DFT results

LiAgAl2Se4 in I-4 was studied in hybrid DFT (HSE06), where its volumetric mass density equals 4.192 g/cm3, its mean nearest-neighbour distance equals 2.452 Å, its a-axis length equals 5.944 Å, its c-axis lattice parameter equals 10.87 Å and its mean distance d$_{avg}$ of the 4 nearest atoms from the Al site equals 2.397 Å.

Sr2ZrTaO6 in Fm-3m (-1% uniaxial strain along [110]) was studied in DFT (r2SCAN), where its volumetric mass density equals 6.620 g/cm3, its mean nearest-neighbour distance equals 2.179 Å, its d$_{min}$(Ta–first shell) equals 1.996 Å, its maximum first-shell bond length around tantalum equals 2.002 Å and its average transverse strain equals 0.330 %.

CoNi2Ge4 in R-3m was studied in DFT (r2SCAN), where its volumetric mass density equals 7.778 g/cm3, its mean nearest-neighbour distance equals 2.379 Å, its a-axis length equals 3.708 Å, its c-axis lattice parameter equals 25.11 Å and its mean distance d$_{avg}$ of the 8 nearest atoms from the Co site equals 2.421 Å.

Within DFT (r2SCAN), tetragonal BaPb$_3$Pt in I4mm is found to have a volumetric mass density of 10.54 g/cm3, a mean nearest-neighbour distance of 2.940 Å, an a-axis length of 5.094 Å, a c-axis lattice parameter of 11.58 Å and a mean distance d$_{avg}$ of the 5 nearest atoms from the Pt site of 2.770 Å.

Within DFT (r2SCAN), orthorhombic Au$_3$Cu in Pmmn is found to have a volumetric mass density of 16.79 g/cm3, a mean nearest-neighbour distance of 2.787 Å, an a-axis length of 4.689 Å, a length of lattice vector b of 5.590 Å, a c-axis lattice parameter of 4.938 Å and a minimum distance from Au to any other atom of 2.781 Å.

Within DFT (r2SCAN), Hg2Be2SeTe3 in P3m1 is found to have a volumetric mass density of 6.670 g/cm3, a mean nearest-neighbour distance of 2.526 Å, an a-axis length of 4.218 Å, a c-axis lattice parameter of 14.23 Å and a mean distance d$_{avg}$ of the 4 nearest atoms from the Be site of 2.525 Å.

Within DFT (r2SCAN), monoclinic Cd$_5$SeSnTe$_5$ in Pm is found to have a volumetric mass density of 5.993 g/cm3, a mean nearest-neighbour distance of 2.801 Å, an a-axis length of 7.820 Å, a length of lattice vector b of 4.392 Å, a c-axis lattice parameter of 11.65 Å and a β angle of the conventional unit cell of 104.6 degrees.

tetragonal FeMn$_3$Pd$_4$ in P4/mmm was studied in DFT (PBEsol) (remark: not the ground state), where its volumetric mass density equals 9.525 g/cm3, its mean nearest-neighbour distance equals 2.658 Å, its a-axis length equals 2.835 Å, its c-axis lattice parameter equals 14.01 Å and its mean radius of the first coordination shell around the palladium site equals 2.768 Å.

tetragonal PbSnTe$_2$ in P4/mmm was studied in DFT (r2SCAN), where its volumetric mass density equals 7.163 g/cm3, its mean nearest-neighbour distance equals 3.229 Å, its a-axis length equals 4.567 Å, its c-axis lattice parameter equals 6.459 Å and its mean distance d$_{avg}$ of the 6 nearest atoms from the Te site equals 3.229 Å.

Within hybrid DFT (HSE06), tetragonal Na$_2$O$_4$SbTl in I$\bar{4}$2m is found to have a volumetric mass density of 5.234 g/cm3, a mean nearest-neighbour distance of 2.115 Å, an a-axis length of 5.869 Å, a c-axis lattice parameter of 8.035 Å and a mean distance d$_{avg}$ of the 4 nearest atoms from the Sb site of 1.888 Å.

tetragonal NTa$_8$ in P4$_2$/mnm was studied in DFT (PBEsol), where its volumetric mass density equals 16.54 g/cm3, its mean nearest-neighbour distance equals 2.409 Å, its a-axis length equals 9.551 Å, its c-axis lattice parameter equals 3.217 Å and its mean radius of the first coordination shell around the tantalum site equals 2.732 Å.

Within r2SCAN+rVV10, SbInPAs in R3m (remark: doubtful: the cells may differ in a second way, such as a distortion that only some of them made, so their differences needn't come from the stated change) is found to have a volumetric mass density of 4.694 g/cm3, a mean nearest-neighbour distance of 2.606 Å, an a-axis length of 4.072 Å, a c-axis lattice parameter of 25.31 Å and a mean distance d$_{avg}$ of the 4 nearest atoms from the In site of 2.558 Å.

Within rev-vdW-DF2, MoSn3Se8 in P3m1 is found to have a volumetric mass density of 6.032 g/cm3, a mean nearest-neighbour distance of 2.692 Å, an a-axis length of 3.748 Å, a c-axis lattice parameter of 24.53 Å and a mean distance d$_{avg}$ of the 3 nearest atoms from the Se site of 2.692 Å.

Within DFT (r2SCAN), tetragonal GeZn$_8$ in I4/mmm is found to have a volumetric mass density of 7.373 g/cm3, a mean nearest-neighbour distance of 2.699 Å, an a-axis length of 8.281 Å, a c-axis lattice parameter of 3.913 Å and a mean distance d$_{avg}$ of the 12 nearest atoms from the Zn site of 2.758 Å.

orthorhombic Ge$_6$K in Cmcm was studied in DFT (r2SCAN), where its volumetric mass density equals 4.870 g/cm3, its mean nearest-neighbour distance equals 2.627 Å, its a-axis length equals 4.123 Å, its length of lattice vector b equals 11.87 Å, its c-axis lattice parameter equals 13.24 Å and its mean distance d$_{avg}$ of the 14 nearest atoms from the K site equals 3.518 Å.

Within DFT (r2SCAN), rhombohedral Bi$_2$NbO$_6$Sr in R3 is found to have a volumetric mass density of 7.521 g/cm3, a mean nearest-neighbour distance of 2.133 Å, an a-axis length of 6.171 Å, a c-axis lattice parameter of 13.95 Å and a mean distance d$_{avg}$ of the 6 nearest atoms from the Nb site of 2.053 Å.

Within DFT (PBEsol), orthorhombic HfMn$_2$O$_8$Te in Cmmm (AFM stacking of FM (001) layers) is found to have a volumetric mass density of 6.603 g/cm3 and a mean nearest-neighbour distance of 1.942 Å.

Within HSE06+D3, monoclinic C$_2$H$_4$N$_2$Se$_2$ in P2$_1$/c is found to have a volumetric mass density of 2.557 g/cm3, a mean nearest-neighbour distance of 1.205 Å, an a-axis length of 4.173 Å, a length of lattice vector b of 8.346 Å, a c-axis lattice parameter of 8.372 Å and a β angle of the conventional unit cell of 107.6 degrees.

ordered AuN2Te0.5Se0.5 in No. 2 (P-1 ordering, 67% unlike pairs) was studied in r2SCAN+D3(BJ), where its volumetric mass density equals 5.659 g/cm3, its mean nearest-neighbour distance equals 1.793 Å, its a-axis length equals 7.301 Å, its length of lattice vector b equals 7.477 Å and its c-axis lattice parameter equals 8.902 Å.

orthorhombic AgCsS$_3$U in Cmcm was studied in DFT (PBEsol), where its volumetric mass density equals 6.052 g/cm3, its mean nearest-neighbour distance equals 2.669 Å, its a-axis length equals 4.040 Å, its length of lattice vector b equals 15.15 Å, its c-axis lattice parameter equals 10.31 Å and its mean radius of the first coordination shell around the sulfur site equals 2.616 Å. In the lab, it shows a = 4.098, b = 15.168, c = 10.505 Å (153 K, diffraction, on the paper's own axes).

trigonal PtS$_8$Sn$_2$Zr in P3m1 was studied in r2SCAN+rVV10, where its volumetric mass density equals 4.942 g/cm3, its mean nearest-neighbour distance equals 2.523 Å, its a-axis length equals 3.632 Å, its c-axis lattice parameter equals 22.94 Å and its mean distance d$_{avg}$ of the 6 nearest atoms from the Sn site equals 2.564 Å.

Within DFT (PBEsol), orthorhombic Al$_6$NiRh$_3$ in Amm2 is found to have a volumetric mass density of 6.556 g/cm3, a mean nearest-neighbour distance of 2.535 Å, an a-axis length of 4.367 Å, a length of lattice vector b of 4.366 Å, a c-axis lattice parameter of 14.06 Å and a mean distance d$_{avg}$ of the 14 nearest atoms from the Rh site of 2.769 Å.

Within DFT (r2SCAN), YPtSiGe in Cmcm is found to have a volumetric mass density of 8.508 g/cm3 and a mean nearest-neighbour distance of 2.608 Å.

Within DFT (PBEsol), tetragonal Co$_3$NiPd$_2$Pt$_2$ in I$\bar{4}$m2 is found to have a volumetric mass density of 13.61 g/cm3, a mean nearest-neighbour distance of 2.597 Å, an a-axis length of 3.755 Å, a c-axis lattice parameter of 14.52 Å and a mean distance d$_{avg}$ of the 12 nearest atoms from the Pd site of 2.626 Å.

trigonal S$_4$Sn$_3$Te$_2$ in P3m1 was studied in r2SCAN+D3(BJ), where its volumetric mass density equals 5.248 g/cm3, its mean nearest-neighbour distance equals 2.675 Å, its a-axis length equals 3.795 Å, its c-axis lattice parameter equals 18.76 Å and its mean radius of the first coordination shell around the tin site equals 2.615 Å.

ScTiPbN in P63mc was studied in DFT (r2SCAN), where its volumetric mass density equals 8.054 g/cm3 and its mean nearest-neighbour distance equals 2.378 Å.

Within DFT (r2SCAN), monoclinic In$_3$O$_6$Sn$_2$Ti in C2/c is found to have a volumetric mass density of 6.620 g/cm3, a mean nearest-neighbour distance of 2.114 Å, an a-axis length of 13.28 Å, a length of lattice vector b of 9.760 Å, a c-axis lattice parameter of 5.671 Å and a β angle of the conventional unit cell of 97.84 degrees.

Within DFT (PBEsol), Ba2LaNbO6 in C2/m is found to have a volumetric mass density of 6.332 g/cm3, a mean nearest-neighbour distance of 2.168 Å, an a-axis length of 10.43 Å, a length of lattice vector b of 6.037 Å, a c-axis lattice parameter of 6.130 Å and a β angle of the conventional unit cell of 125.0 degrees.

tetragonal LuO$_6$RuSr$_2$ in P4/mmm was studied in DFT (r2SCAN) (remark: not the ground state), where its volumetric mass density equals 6.605 g/cm3, its mean nearest-neighbour distance equals 2.168 Å, its a-axis length equals 4.114 Å, its c-axis lattice parameter equals 8.130 Å and its mean distance d$_{avg}$ of the 6 nearest atoms from the Lu site equals 2.098 Å.

cubic Cs$_2$F$_6$Sn in Fm$\bar{3}$m was studied in DFT (r2SCAN), where its volumetric mass density equals 4.332 g/cm3, its mean nearest-neighbour distance equals 2.263 Å, its a-axis length equals 9.143 Å and its mean distance d$_{avg}$ of the 12 nearest atoms from the Cs site equals 3.247 Å.

Within DFT (r2SCAN), tetragonal Nb$_8$Ta in I4/mmm is found to have a volumetric mass density of 9.471 g/cm3, a mean nearest-neighbour distance of 2.854 Å, an a-axis length of 9.908 Å, a c-axis lattice parameter of 3.302 Å and a mean distance d$_{avg}$ of the 14 nearest atoms from the Nb site of 3.049 Å.

Within DFT (r2SCAN), monoclinic SSc$_6$SiTe$_4$ in C2/m is found to have a volumetric mass density of 4.933 g/cm3, a mean nearest-neighbour distance of 2.720 Å, an a-axis length of 6.998 Å, a length of lattice vector b of 12.34 Å, a c-axis lattice parameter of 6.993 Å and a β angle of the conventional unit cell of 110.5 degrees.